Computed values

In the lab, TiB (Pnma) shows a volume of 10.67 Å³/atom (diffraction). With rVV10, we obtain for B27-TiB a volume per atom of 10.7 Å³/atom.
Calculations on CdH12TeO9 (space group R3) with PET-MAD-S 1.6 (machine-learned potential) yield a volume per atom of 9.6 Å³/atom.
Experiment gives unstrained CsPbBr3 (Pnma) a volume of 39.66 Å³/atom (293 K, diffraction). With DFT (PBEsol), we obtain for orthorhombic CsPbBr3 (biaxially strained by -1% in the (010) plane) a volume per atom of 36.3 Å³/atom.
With DFT (r2SCAN), we obtain for AgAuB2S4 (space group I-4) a volume per atom of 16.0 Å³/atom.
Experiment gives unstrained LiH3O2 (C2/m) a volume of 7.59 Å³/atom (diffraction). Calculations on LiH3O2 (space group C2/m) (biaxially strained by -1.5% in the (001) plane) with PET-OMat-S+D3(BJ) (machine-learned potential) yield a volume per atom of 7.3 Å³/atom.
Calculations on Cd2Hg4Se3S3 (space group P1) (biaxially strained by +2% in the (010) plane) with Stillinger-Weber (force field) yield a volume per atom of 27.1 Å³/atom.
Calculations on In2Au4SbBi (space group Fmmm) with PET-OMat-S (machine-learned potential) (remark: doubtful: it relaxed to a cell whose proportions differ from the given one's by over 8%) yield a volume per atom of 24.5 Å³/atom.
Experiment gives C6F6 (I41/a) a volume of 12.62 Å³/atom (125 K, diffraction). With r2SCAN+D4, we obtain for C6F6 (space group P21/c) a volume per atom of 11.9 Å³/atom.